First-principles data

Compound  Symmetry  System  expt.  Method  Result
InGaSeTe  R3m, no. 160  (0001) biaxial strain ε∥ = +1%, ordered-cell indexing  -  PBE+D3(BJ)  a-axis length 4.089 Å; lattice parameter c 24.64 Å
Ti₅C₂N₃  C2/m, no. 12  B-on-N substitution (B_{N}) (site 1 of 2), 16.7% B-doped  -  r2SCAN  a-axis length 10.06 Å; lattice parameter b 3.036 Å; lattice parameter c 7.440 Å; average distance from the dopant site to its 6 nearest neighbors 2.169 Å; per-atom volume change ΔV/V0 1.761 %
SrAl2Si2  P-3m1  -  a = 4.183, c = 7.41 Å (single crystal, 90 K, single-crystal diffraction)  r2SCAN  a-axis length 4.188 Å; lattice parameter c 7.443 Å
SnGeSSe  Pm, no. 6  -  -  r2SCAN+rVV10  a-axis length 4.515 Å; lattice parameter b 3.875 Å; lattice parameter c 11.12 Å
Ba₂TaSnO₆  P4/mmm, no. 123  In-on-Sn substitution (In_{Sn}), 1/4 substitution  -  PBE  a-axis length 4.192 Å; lattice parameter c 8.567 Å; average distance from the dopant site to its 6 nearest neighbors 2.177 Å; per-atom volume change ΔV/V0 -0.503 %
ZrV₂O₆H₂  -  2D sheet  -  PBE  a-axis length 5.810 Å; thickness t measured between outermost atomic centres 6.563 Å
LuCu₄Al₈  Immm, no. 71  -  -  PBE  a-axis length 5.111 Å; lattice parameter b 8.803 Å; lattice parameter c 8.803 Å
SrMnCoAs₂  I4̄m2, no. 119  Ni-on-Mn substitution (Ni_{Mn}), 1/5 substitution  -  PBEsol  a-axis length 3.879 Å; lattice parameter c 11.82 Å; average distance from the dopant site to its 4 nearest neighbors 2.345 Å; per-atom volume change ΔV/V0 -0.141 %
CdSnSb₂  R3m, no. 160  Sc-on-Sn substitution (Sc_{Sn}), 1/7 substitution  -  PBE  a-axis length 4.686 Å; lattice parameter c 22.81 Å; average distance from the dopant site to its 4 nearest neighbors 2.907 Å; per-atom volume change ΔV/V0 -0.485 %
Ba₃S₂Se  P6̄m2, no. 187  La-on-Ba substitution (La_{Ba}) (next to 3 S and 3 Se), 16.7% La-doped  -  r2SCAN  a-axis length 4.449 Å; lattice parameter c 11.46 Å; average distance from the dopant site to its 6 nearest neighbors 3.050 Å; per-atom volume change ΔV/V0 -4.295 %
LiAlSe₂  R3̄m, no. 166  -  -  LDA  a-axis length 3.636 Å; lattice parameter c 18.72 Å
ordered Ta₀.₅Nb₀.₅P  Imm2, no. 44  -  -  PBE  a-axis length 3.336 Å; lattice parameter b 3.340 Å; lattice parameter c 34.33 Å
In₃GaAs₂Sb₂  R3m, no. 160  -  -  PBE  a-axis length 4.461 Å; lattice parameter c 43.74 Å
TiNbB₂  Pmn2₁, no. 31  -  -  PBE  a-axis length 3.092 Å; lattice parameter b 6.150 Å; lattice parameter c 4.666 Å; theoretical density 6.078 g/cm^3; avg. NN distance rNN 2.103 Å; shortest interatomic distance 1.824 Å
Hf3SnO8  C2/m  -  -  PBE  a-axis length 9.709 Å; lattice parameter b 6.459 Å; lattice parameter c 4.856 Å; theoretical density 8.530 g/cm^3; avg. NN distance rNN 2.092 Å; average bond length from Sn to its 6 closest atoms 2.099 Å
WGeSi  I4mm, no. 107  -  -  PBEsol  a-axis length 3.254 Å; lattice parameter c 8.003 Å